We ran r2SCAN meta-GGA on a dilute O solute in ZrTi3N4 (Cmmm) and found that its heat of solution of oxygen on the nitrogen sublattice is -4.66 eV, its heat of solution of oxygen on the nitrogen sublattice at the solubility limit is 0.46 eV and its volume change per O atom substituting for N is 1.0 Å^3.
We ran r2SCAN meta-GGA on the (112) surface plane of UFeGa<sub>5</sub> (P4/mmm) and found that its E<sub>vac</sub> − E<sub>F</sub> is 4.00 eV.
When the (112) surface plane of ZrMoMn (Cmcm) is calculated with r2SCAN meta-GGA, the E<sub>surf</sub> is 2.36 J/m².
When beta′-NbRu is calculated with r2SCAN meta-GGA, the volume per atom is 15.8 A^3/atom. When it is measured, the volume is 15.21 Å³/atom (diffraction).
We ran r2SCAN+U on Ca<sub>4</sub>Mn<sub>3</sub>O<sub>10</sub> (Pbca) and found that its G-modulus is 94 GPa and its Young's modulus E is 239 GPa.
When PdAuSn<sub>2</sub> (P-3m1) (pair: Au Pd) is calculated with PET-MAD scaled to r2SCAN, in a cluster expansion on structures that the potential relaxed and DFT didn't, the order–disorder transition temperature from an MLIP-based cluster expansion scaled to DFT is 490 K, the onset temperature of the fully disordered phase (DFT-scaled ML-potential cluster expansion) is 510 K, the antisite defect fraction x<sub>AS</sub>(1000 K) from a DFT-scaled MLFF cluster expansion is 50 % and the energy of ordering from an MLFF-trained cluster expansion scaled to density functional theory is 15 meV atom⁻¹.
When Nb<sub>3</sub>Se<sub>4</sub> (P6<sub>3</sub>/m) is calculated with r2SCAN+rVV10, the G-modulus is 47 GPa and the Young's modulus E is 119 GPa.
When SrZn<sub>2</sub>O<sub>3</sub> (Cmc2<sub>1</sub>) is calculated with r2SCAN meta-GGA, the G-modulus is 29 GPa and the Young's modulus E is 81 GPa.
We ran vdW-DF-cx on 4Hc-tantalum(IV) selenide and found that its crystallographic density D<sub>x</sub> is 8.79 g/cc, its ΔE vs. competing phases is -52 meV atom⁻¹ and its D(E<sub>F</sub>) is 0.85 per eV per atom. Experimentally, TaSe2 (α) has a density of 8.6 g/cm³.
When MnPd<sub>4</sub> (I4/m) is calculated with r2SCAN meta-GGA, the volume per atom is 14.9 A^3/atom.
When Sc<sub>5</sub>P<sub>4</sub>Se (I4/m) is calculated with r2SCAN meta-GGA, the volume per atom is 19.1 A^3/atom.
We ran r2SCAN+rVV10 on BiGa<sub>3</sub>Te<sub>2</sub> (I4/mmm) and found that its formation energy from the elements is -0.12 eV/atom.
When a dilute Cd solute in Ta2Mo2C3 (C2/m) is calculated with r2SCAN meta-GGA, the heat of solution of cadmium on the molybdenum sublattice is 2.70 eV, the heat of solution of cadmium on the molybdenum sublattice at the solubility limit is 2.70 eV and the volume change per Cd atom substituting for Mo is 4.4 Å^3.
When Cu<sub>2</sub>GaAlSe<sub>2</sub>S<sub>2</sub> (C2) is calculated with r2SCAN meta-GGA, the crystallographic density D<sub>x</sub> is 4.62 g/cc, the ΔE vs. competing phases is 30 meV atom⁻¹ and the atomisation energy per atom is 3.89 eV/atom.
When the (001) surface plane of ZrV<sub>2</sub>N (P4/nmm) is calculated with r2SCAN meta-GGA (remark: on (001), next to N and Zr), the DFT-r2SCAN reaction barrier for H<sub>2</sub> dissociation starting from the free molecule and clean surface is 0.652 eV, the r2SCAN activation energy for dissociation of adsorbed H<sub>2</sub> is 0.79 eV, the E<sub>TS</sub> for H<sub>2</sub> dissociation in r2SCAN is 0.65 eV and the E<sub>ads</sub>(dissociated H<sub>2</sub>, adjacent fragments, r2SCAN) is 0.60 eV.
We ran r2SCAN meta-GGA on an isolated Ho impurity in HfTi<sub>2</sub>N<sub>4</sub> (Cmcm) and found that its solution enthalpy ΔH<sub>sol</sub> of holmium is -3.16 eV, its ΔH<sub>sol</sub>(Ho) at saturation is 1.29 eV and its Ho-induced volume change per dopant atom is 4.4 Å^3.